Simulation summary

wurtzite boron nitride, +4.5% shear strain between [1-100] and [0001]
functional: HSE03
computed smallest direct gap: 9.572 eV
experiment: BN (hexagonal (h-BN), P63/mmc): smallest direct gap = 6.45 eV (film, doped, 300 K, photocurrent excitation spectroscopy)